Simulation summary

At the r2SCAN+D4 level, melilite-type Sr2CdGe2OS6 shows a lattice constant a of 9.621 Å and a lattice constant c of 6.215 Å. Experiment gives Sr2CdGe2OS6 (P-421m) a = 9.608 Å (tetragonal).
According to AM05, bcc Fe has a magnetic moment of 2.14 μB/atom. Experimentally, it has a saturation moment per atom of 2.2 μB (bcc).
At the PBEsol level, rock-salt EuTe (Fm-3m) shows a TO phonon at Γ of 123 cm⁻¹. As measured, it has a zone-centre TO phonon of 102.3 cm⁻¹ (IR measurements).
According to LDA, Cs2CdSn3Se8 (P212121) has a calculated least direct gap of 0.86 eV. In the lab, Cs2CdSn3Se8 (P212121) shows a band gap of 2.16 eV (orthorhombic).
According to PBE+D3, Li2MoO3(TeO3) (P21/c) has a formation energy of -1.84 eV/atom.
At the r2SCAN level, cementite (Fe3C) (Pnma) shows a cohesive energy of 5.25 eV per atom.
According to PBE+U, hetaerolite (ZnMn2O4) has a spin moment of Mn of 3.38 μB.
According to PBE+D3, TmZn (Pm-3m) has an isotropic shear modulus of 37.8 GPa, an isotropic Young's modulus of 96.3 GPa, an isotropic Poisson's ratio of 0.274, an elastic constant C11 of 102 GPa, an elastic constant C12 of 55.8 GPa and an elastic constant C13 of 55.8 GPa. Measurements on TmZn (Pm-3m) find a shear modulus of 38.1 GPa (single crystal, 300 K, Hill average of measured single-crystal elastic constants), a Young's modulus of 97 GPa (single crystal, 300 K, Hill average of measured single-crystal elastic constants), a Poisson's ratio of 0.27 (single crystal, 300 K, Hill average of measured single-crystal elastic constants), a C11 of 103.03 GPa (300 K) and a C12 of 55.23 GPa (300 K).
At the SCAN level, Cr23C6 (Fm-3m) shows a volume of 10.2 Å³/atom. As measured, Cr23C6 (Fm-3m) has a volume of 10.41 Å³/atom (diffraction).
According to PET-MAD (a learned potential that was trained on r2SCAN), at its own relaxed structure and not DFT's, B2 TlCl has a formation energy of -1.20 eV/atom. Measurements on it find a formation enthalpy of -204.9 kJ/mol (298 K).
According to revPBE, half-Heusler YPtSb has a lattice constant a of 6.655 Å. In experiments on it, a = 6.538 Å (polycrystal, powder X-ray diffraction at room temperature).
At the BEEF-vdW level, rubidium-intercalated graphite (RbC8) shows a formation energy of -0.03 eV/atom. In the lab, it shows a formation enthalpy of -11.6 kcal/mol (298 K).